DFT results

formula, space group, theory, computed VBM–CBM gap [eV], measured
Sr₂Ca₂Be₃(SO₄)F₁₂, P1, HSE06 hybrid DFT, 8.50, -
Ca2ZnHfO5, Pnma, HSE06 hybrid DFT, 5.04, -
Zn2Ga2S5, C2, HSE06 hybrid DFT, 3.34, -
CaBeGe, P4/nmm, r2SCAN meta-GGA, 0.00, -
Ag₂NiFeSe₄, I4̄, r2SCAN+rVV10, 0.00, -
Na5AgGe2Se7, C2/c, HSEsol, 2.09, -
GaTiV₂N₂, P6₃/mmc, r2SCAN meta-GGA, 0.00, -
Rb₃TlCu₂Nb₂O₂Te₆, P1̄, HSE06 hybrid DFT, 1.95, -
Bi2Zr2O7, Fd-3m, HSE06 hybrid DFT, 4.03, "Bi2Zr2O7 (defect fluorite, Fm-3m): band gap 2.27 eV (powder, UV-Vis-NIR diffuse reflectance)"
Mg₃Mo₂Se₇, P312, HSE06+D3, 0.94, -
MoO₃, P2₁2₁2₁, r2SCAN+U, 2.25, "MoO3 (Pnma): optical gap 3.05 eV (direct edge, optical spectra)"
Sr₅LaAlHf₃Ge₂O₁₈, P2₁/m, r2SCAN meta-GGA, 4.73, -